Calculated properties

Hf₃SSe₃Te₂, sheet
functional: r2SCAN+rVV10
ionization potential (IP): 5.15 eV

ordered HgTe₀.₇₅Se₀.₂₅ in #215
functional: r2SCAN
a-axis length: 6.484 Å
D_calc: 7.700 g/cc
average nearest-neighbor distance ⟨dNN⟩: 2.766 Å

Br₆K₂Os in #225, -1% [001] uniaxial strain
functional: PET-OMat-S (machine-learned potential)
average volume per atom: 32.5 Å^3/atom
expt.: unstrained Br6K2Os (Fm-3m): volume = 30.35 Å³/atom (diffraction)

ordered Sn₀.₂₅Si₀.₇₅ in #115
functional: HSE06
calculated minimum vertical band gap: 1.085 eV

LaNbO₄ in #115
functional: PW91
remark: doubtful: it includes the strain energy of another functional's geometry
ΔHf: -2.84 eV per atom

Be₃MgS₃Se in #160
functional: PBEsol
θD from elastic constants: 472.4 K

BaO₆SrZr₂ in #38, -1.5% [010] uniaxial strain
functional: PBEsol
d_max from Sr to its first coordination shell: 3.235 Å
average strain perpendicular to the loading direction: 0.431 %

Ba₃HfO₉Ti₂ in #38, -1.2% [001] uniaxial strain
functional: PBEsol
calculated minimum vertical band gap: 2.763 eV

HgPb₂Sn₂Te₅ in #99, at 4 GPa
functional: PBEsol
calculated bandgap energy: 0.00 eV

GeMg₂O₆Sn in #146, +1.6% [1-100] uniaxial strain
functional: vdW-DF-C09
electron effective mass m*: 0.30 m_0

Ga4PAs3 in Amm2
functional: r2SCAN
d_max from P to its first coordination shell: 2.401 Å

ZrFePd in Imma
functional: PBE
average volume per atom: 16.2 Å^3/atom

N₂VZr in #123
functional: SevenNet-0 (machine-learned potential)
bulk modulus B: 307 GPa

FeNi in Pm-3m
functional: PBEsol
net spin moment: 1.71 μ_B/atom
expt.: Fe0.5Ni0.5 (alloy, Fm-3m): saturation moment per atom = 1.69 μB (experimental value quoted from Swartzendruber et al.)

ordered ZnSe₀.₅Te₀.₅ in #156
functional: PBE
hole eff. mass (directional harmonic avg.): 0.195 m_0

CdFe₂O₄ in #141
functional: PBEsol
average volume per atom: 11.6 Å^3/atom

C₆GeSi₅ in #156, at 2 GPa
functional: HSE06@PBE
calculated minimum vertical band gap: 4.160 eV

GeSb₂Se₄ in #119
functional: PET-MAD-S 1.6 (machine-learned potential)
average volume per atom: 26.3 Å^3/atom

Lu₂O₆ScY in #146, biaxial ε∥ = -0.5%, (11-20) plane
functional: r2SCAN
remark: doubtful
hole eff. mass (directional harmonic avg.): 1.254 m_0

CN₅Nb₅Zr in #156, at 8 GPa
functional: PBE
density of states N(E) averaged over approximately EF ± 0.4 eV: 0.398 states/eV per atom

Sr2VNbO6 in P4/mmm, -0.75% biaxial strain in the (001) plane
functional: PBE
a-axis length: 5.587 Å
cell length c: 4.001 Å
D_calc: 5.519 g/cc
average nearest-neighbor distance ⟨dNN⟩: 2.144 Å
minimum first-shell distance around V: 1.975 Å
d_max from V to its first coordination shell: 2.001 Å

GeS₄SbSc in #119
functional: PBEsol
average volume per atom: 21.3 Å^3/atom

In5As4Sb in R3m
functional: MACE-MPA-0+D3(BJ) (machine-learned potential)
lowest q = 0 optical phonon frequency ν_opt (minus sign if imaginary): 24.92 cm-1

Ga₅N₆Y in #156
functional: PET-OMAD-S+D3(BJ) (machine-learned potential)
remark: without LO-TO splitting
highest Γ-point phonon frequency: 752 cm-1

La2TiFeO6 in P4/mmm, at 5 GPa
functional: r2SCAN+rVV10
net spin moment: 0.39 μ_B/atom

LaNi₂Si₂ in #139
functional: PET-OMat-S (machine-learned potential)
average volume per atom: 16.3 Å^3/atom

InS, sheet
functional: HSE06@PBE
EA: 4.10 eV

MoS₃SeSn in #156, at 6 GPa
functional: rVV10
average volume per atom: 19.7 Å^3/atom

VHfCN in R3m
functional: MACE-MPA-0 (machine-learned potential)
ΔHf: -1.05 eV per atom

WN in P63/mmc, +3% biaxial strain in the (0001) plane, other dimensions held
functional: r2SCAN
density of states N(E) averaged over approximately EF ± 0.2 eV: 0.319 states/eV per atom
total energy per atom referenced to zero strain: 49.90 meV per atom
⟨σ∥⟩ (tension positive): 24.89 GPa

WS2 in P63/mmc, -1.5% biaxial strain in the (0001) plane
functional: PBE+D3(BJ)
a-axis length: 3.106 Å
cell length c: 12.19 Å
D_calc: 8.084 g/cc
average nearest-neighbor distance ⟨dNN⟩: 2.398 Å
minimum first-shell distance around W: 2.398 Å
d_max from W to its first coordination shell: 2.398 Å
expt.: unstrained WS2 (P63/mmc): density = 7.4 g/cm³; unstrained WS2 (tungstenite, P63/mmc): a = 3.154, c = 12.362 Å

AgS₂Ti in #12
functional: PBEsol
average volume per atom: 18.3 Å^3/atom